First-principles data

* YRh2Sn (No. 139): r2SCAN volume per atom 18 Å³ per atom
* BaCuO2 (No. 63): LDA (remark: doubtful: the run may have ended in a false, metastable or unconverged electronic or spin state) net magnetic moment μ 0.0 μB per atom
* Cd2ZnSeSTe (No. 5): Stillinger-Weber (force field) bulk modulus B 59 GPa
* AlNbO4 (No. 109): HSE06 theoretical lowest direct bandgap 3.758 eV
* Ga4AlInN4SbP (Cm): HSE06 (remark: doubtful: the cell and its end members may not have kept one structure) mixing enthalpy with respect to Cm Ga4Al2N4SbP and Cm Ga4In2N4SbP 58.88 meV per atom
* CrGaNbVO8 (No. 8): PBEsol+SOC largest atomic spin magnetic moment 2.725 μB, largest absolute orbital contribution to an atom's magnetic moment 0.038 μB
* TiAg3Se4 (No. 215): PBEsol volume per atom 28 Å³ per atom
* NbPtCuAl (No. 216): PBEsol volume per atom 15 Å³ per atom
* ZnAlPO (Pca21): HSE06 theoretical lowest direct bandgap 2.378 eV
* SrBi2O4 (No. 166), +4.5% strain along the [11-20] axis, no transverse cell relaxation: CHGNet 0.3.0+D3(BJ) (machine-learned potential) lowest optical phonon frequency at Γ (imaginary shown as negative) 41.55 cm⁻¹
* Mg2AgGaSe4 (No. 121): r2SCAN (remark: doubtful) harmonic mean of the directional hole effective masses 0.591 m_0
* CsRbK2Au2Sb2 (No. 6): MACE-MPA-0 (machine-learned potential) bulk modulus B 18 GPa
* ScAu2Ga (No. 225): PBEsol lowest optical phonon frequency at Γ (imaginary shown as negative) 72.71 cm⁻¹
* MgPtCuIn (No. 216): optPBE-vdW DOS near EF (about ±0.2 eV) 0.302 states/eV per atom, average vF 11.13 10⁵ m/s, GH 24.56 GPa, Young's modulus E in the Hill approximation 68.36 GPa, elastic tensor component C11 112.5 GPa, elastic tensor component C12 101.2 GPa
* Y3HfAl8 (P3m1): PBEsol bulk resistivity at room temperature 32 μΩ cm
* Ba3SrTaNbO9 (No. 156): SCAN (remark: doubtful: it includes the strain energy of another functional's geometry) formation energy per atom -3.3 eV/atom
* CsKH2O2 (P1): HSE06 (remark: doubtful: it includes the strain energy of another functional's geometry) mixing enthalpy with respect to Cmc21 CsHO and Cmc21 KHO 22.10 meV per atom
* TiGe (No. 63): BEEF-vdW volume per atom 16 Å³ per atom
* HfZnNiAl (No. 186): HSE12s DOS near EF (about ±0.2 eV) 0.247 states/eV per atom
* Ga3P2As (No. 31): PET-OMAD-S (machine-learned potential) (remark: without LO-TO splitting) ω_max(Γ) 371 cm⁻¹
* Al4SnSiSe2 (No. 82): r2SCAN theoretical bandgap energy 1.2 eV
* La2Ga3C (No. 44): PBEsol volume per atom 20 Å³ per atom
* Ga5AlP3As3 (No. 156): PBEsol speed of sound (shear waves, polycrystal) 3.231 km s⁻¹, elastic-constant Debye temperature TD 384.5 K
* SiC (No. 115): PBEsol volume per atom 10 Å³ per atom [experiment: SiC (24-layer polytype, R3m): volume = 10.37 Å³/atom (diffraction)]